Computed values

DFT-r2SCAN predicts that Pt2ZnGa3 (P-4m2) has a cell volume per atom of 17.3 Å³/atom.
DFT-r2SCAN predicts that PmMg16Al12 (I-43m) has a cell volume per atom of 19.9 Å³/atom.
r²SCAN+U predicts that vanadium dioxide (P6_3/mmc) has a crystal density of 1.62 g/cm^3, an E_hull (compound itself excluded from the hull) of 154 meV per atom and a density of states at the Fermi level of 0.25 per eV per atom. In the lab, VO2 (monoclinic, P21/c) shows a density of 4.65 g/cm³ (X-ray density).
DFT-r2SCAN predicts that Fe8N7 (R3m) has a magnetization M of 0.00 Bohr magnetons per atom.
DFT-r2SCAN predicts that NaCdSb (Pnma) has a cell volume per atom of 26.9 Å³/atom.
AFQMC on cohesion (with the RPA's size correction) predicts that lithium calcium borate (P-1) has an auxiliary-field QMC cohesive energy E_coh of 5.84 eV per atom and a correlation fraction of the cohesive energy (E_coh^corr/E_coh) of 28 %.
DFT-r2SCAN predicts that La2UN3 (Immm) has a magnetization M of 0.00 Bohr magnetons per atom.
r²SCAN+rVV10 gives SrCdSb2 (P2_1/m) a crystal density of 6.22 g/cm^3, an E_hull (compound itself excluded from the hull) of 5 meV per atom, a cohesive energy per atom of 2.92 eV per atom and a density of states at the Fermi level of 0.03 per eV per atom.
DFT-r2SCAN predicts that Ta2Co21B6 (Fm-3m) has a crystal density of 9.69 g/cm^3, an E_hull (compound itself excluded from the hull) of 10 meV per atom, a cohesive energy per atom of 5.46 eV per atom and a density of states at the Fermi level of 0.72 per eV per atom.
r²SCAN+rVV10 predicts that K2Mn4As3F (I-4m2) has a cell volume per atom of 22.1 Å³/atom.
DFT-r2SCAN predicts that silver indium telluride (Fd-3m) has a cell volume per atom of 27.2 Å³/atom. When AgInTe2 (I-42d) is measured, the volume is 33.02 Å³/atom (diffraction).
DFT-r2SCAN gives K3Mg2SbO6 (C2/m) a crystal density of 4.08 g/cm^3, an E_hull (compound itself excluded from the hull) of 17 meV per atom and a cohesive energy per atom of 4.26 eV per atom.
DFT-PBE predicts that Ni9Al7 (Pm-3m) (no spin) has a rigidity modulus of 62 GPa and a Young's modulus E of 165 GPa.
DFT-r2SCAN predicts that Y4Rh7Ge6 (C2/m) has a cell volume per atom of 17.8 Å³/atom.
DFT-HSE06 predicts that Li3AlH6 (Pnn2) has a calculated energy gap of 5.04 eV.
DFT-r2SCAN gives SnAs2O7 (C2) a r2SCAN-calculated ε_inf of 3.18.